DFT results

Within DFT (PBEsol), a (100) film of NbMo (about 8 Å thick, with W for the outermost Mo) (remark: doubtful) is found to have a density of states within about 0.2 eV of the Fermi level of 1.123 states/eV per atom.

Within PET-MAD-S 1.6 (machine-learned potential), the (001) surface of Ta2MoSi6 (C222) (13.1 Å film) is found to have a surface energy of 2.32 J/m2.

Nb<sub>Zr</sub> (next to 6 Te) in ordered ZrSe<sub>0.5</sub>Te<sub>1.5</sub> (P3m1) (doped with 12.5% niobium) was studied in PBE+D3(BJ), where its density of states within about 0.4 eV of the Fermi level equals 0.543 states/eV per atom.

The (001) surface of β-TaNO (P21/c) (5.2 Å film) was studied in DFT (PBE), where its calculated band gap equals 1.82 eV. In the lab, bulk TaNO (P21/c) shows a band gap of 2.5 eV (approximate value).

Within DFT (PBEsol), a (110)-oriented surface of K (elemental potassium) (Im-3m) (14.9 Å thick film) is found to have a density of states within about 0.2 eV of the Fermi level of 0.903 states/eV per atom.

A (001)-oriented surface of Li<sub>2</sub>Pt<sub>3</sub>B (P4<sub>3</sub>32) (5.1 Å thick film) was studied in DFT (PBEsol), where its density of states within about 0.2 eV of the Fermi level equals 0.322 states/eV per atom.

A (11-20)-oriented surface of Pd<sub>2</sub>AuSn<sub>2</sub> (P3m1) (4.4 Å thick film) was studied in DFT (PBEsol), where its surface energy equals 0.90 J/m2.

SrCu<sub>2</sub>Sb<sub>2</sub> (P4/nmm) was studied in DFT (PBEsol), where its density of states within about 0.2 eV of the Fermi level equals 0.314 states/eV per atom.

Within HSE06 hybrid DFT, ordered Ga<sub>0.5</sub>Al<sub>0.5</sub>As<sub>0.75</sub>Sb<sub>0.25</sub> (R3m) is found to have a calculated band gap of 0.42 eV.

Within DFT (PBE), Ta<sub>2</sub>O<sub>5</sub> (ditantalum pentoxide) (Pmmn) is found to have a volume of 14.1 Å³/atom. In experiments on Ta2O5 (Pmmm), the volume is 12.73 Å³/atom (diffraction).

Within r2SCAN meta-GGA, bcc elemental iron (Im-3m) is found to have a density of states within about 0.2 eV of the Fermi level of 0.705 states/eV per atom, a mean Fermi velocity of 4.431 10⁵ m/s, a spin polarisation near the Fermi level of -48.58 % and a largest spin moment on one atom of 2.672 μB. When it is measured, the ordered moment is 2.175 μB (α, for Fe, 300 K, spin moment).

Within DFT (PBE), a (100)-oriented surface of CoNiSi<sub>4</sub> (C2/m) (12.4 Å thick film) is found to have a density of states within about 0.2 eV of the Fermi level of 0.268 states/eV per atom.

Cu<sub>Pb</sub> in ScPb<sub>2</sub>TaO<sub>6</sub> (Amm2) (substituted fraction x = 1/8) was studied in DFT (PBEsol), where its calculated widest gap near the Fermi level equals 1.744 eV and its calculated gap between filled and empty levels equals 0.790 eV.

A (11-20)-oriented surface of MoRu (P-6m2) (9.6 Å thick film) was studied in DFT (PBEsol), where its work function equals 4.35 eV.

Within DFT (PBE), S<sub>P</sub> in BP (boron monophosphide) (I-4m2) ((001)-oriented, in-plane biaxial strain of +1.6%, 1 of 16 sites doped) is found to have a substitution energy of 1.80 eV.

A (001)-oriented surface of RuPd<sub>2</sub>NiGe<sub>2</sub> (P-4m2) (12.8 Å thick film) was studied in DFT-LDA, where its calculated band gap equals 0.00 eV.

Within DFT-LDA, a (010)-oriented surface of AuCuSn<sub>2</sub> (Imm2) (5.3 Å thick film) is found to have a calculated band gap of 0.00 eV.

Within DFT (PBEsol), YNbO<sub>4</sub> (yttrium orthoniobate) (P2/c) is found to have a lattice constant a of 5.090 Å, a lattice constant b of 5.395 Å, a lattice constant c of 5.281 Å, a density of 5.662 g/cm³, a mean distance to the nearest neighbour of 1.967 Å and a β of the conventional cell of 96.10 °. Experiment gives YNbO4 (β-fergusonite, C2/c) a density of 5.57 g/cm³ (calculated from cell).

Within DFT (PBEsol), BaAg<sub>2</sub>S<sub>2</sub> (P-3m1) is found to have a lattice constant a of 4.313 Å, a lattice constant c of 7.151 Å, a density of 6.014 g/cm³, a mean distance to the nearest neighbour of 2.714 Å and a shortest distance between two atoms of 2.615 Å. Experiment gives it a = 4.386, c = 7.194 Å (diffraction).

Within DFT (PBEsol), TaNbN (P3m1) is found to have an energy of formation of -0.96 eV/atom.

Within DFT-LDA, the (10-10) surface of δ′-NbN (P63/mmc) (10.3 Å film) is found to have a density of states within about 0.2 eV of the Fermi level of 0.537 states/eV per atom.

Within HSE06 hybrid DFT, neutral P<sub>i</sub> in AlB<sub>3</sub>P<sub>4</sub> (P-43m) (supercell of 32 atoms) is found to have a calculated widest gap near the Fermi level of 0.600 eV, a calculated gap between filled and empty levels of 0.600 eV, a net spin moment of the cell of 0.999 μB and a largest spin moment on one atom of 0.160 μB.

Neutral Te<sub>Ti</sub> (12-fold site) in Ti<sub>5</sub>Te<sub>4</sub> (I4/m) (27-atom supercell, Te-rich conditions) was studied in DFT-LDA (remark: doubtful: it includes the strain energy of another functional's geometry), where its defect formation energy equals 0.04 eV.

Within PBE+D3(BJ), HfSeTe (P3m1) is found to have a volume of 26.5 Å³/atom.